Computed values

Q: What does GFN1-xTB (tight binding) give for AsGa?
A: The average volume per atom is 24 Å3/atom.
Experiment gives it a volume of 22.59 Å³/atom (diffraction).

Task: estimate the GGA-PBE result for hexagonal BiFe6Ga (P-6m2) (FM).
Answer: average volume per atom 14 Å3/atom

Q: What does rev-vdW-DF2 give for orthorhombic As4B3Ga (Imm2) (3 GPa)?
A: The average volume per atom is 18 Å3/atom.

Task: estimate the MACE-MPA-0 (machine-learned potential) result for hexagonal NiPd (P-6m2).
Answer: average volume per atom 13 Å3/atom

Task: estimate the GGA-PBEsol result for trigonal AsGa2N (P3m1) ((0001) biaxial strain, ε = -1.2%).
Answer: average volume per atom 16 Å3/atom

Q: What does GGA-PBE give for Heusler AuCuZn2 (uniaxial [111] strain of +2%)?
A: The average volume per atom is 15 Å3/atom.
Measurements on unstrained AuCuZn2 (Fm-3m) find a volume of 14.26 Å³/atom (diffraction).

Q: What does EAM (force field) give for orthorhombic CoCu3Ni2 (Pmmm)?
A: The average volume per atom is 11 Å3/atom.

Q: What does GGA-PBEsol give for rock salt ClLi (Fm-3m)?
A: The average volume per atom is 16 Å3/atom.
Experimentally, ClLi (Fm-3m) has a volume of 17.00 Å³/atom (diffraction).

Task: estimate the GGA-PBEsol result for cubic GaLi2Pt (F-43m).
Answer: average volume per atom 14 Å3/atom
Measurements on GaLi2Pt (F-43m) find a volume of 13.97 Å³/atom (diffraction).

Q: What does GGA-PBEsol give for MgCdSSe (P3m1) (+1.2% uniaxial strain along [11-20])?
A: The average volume per atom is 25 Å3/atom.

Task: estimate the GFN1-xTB (tight binding) result for Ru3IrO8 (C2/m).
Answer: average volume per atom 11 Å3/atom

Task: estimate the GGA-PBE result for tetragonal BiOSeTl (P4/mmm).
Answer: average volume per atom 24 Å3/atom

Task: estimate the GGA-PBEsol result for GaAl2Sb3 (P3m1) (at 3 GPa).
Answer: average volume per atom 28 Å3/atom

Task: estimate the SevenNet-0 (machine-learned potential) result for tetragonal AlLa2NiO6 (P4/mmm) ((001) biaxial strain, ε = +1%).
Answer: average volume per atom 12 Å3/atom

Q: What does PET-MAD-S 1.6 (machine-learned potential) give for CsCl-type InSe?
A: The average volume per atom is 23 Å3/atom.

Q: What does GGA-PBE give for hexagonal Li3N (P6/mmm)?
A: The average volume per atom is 11 Å3/atom.
Experiment gives it a volume of 11.36 Å³/atom (diffraction).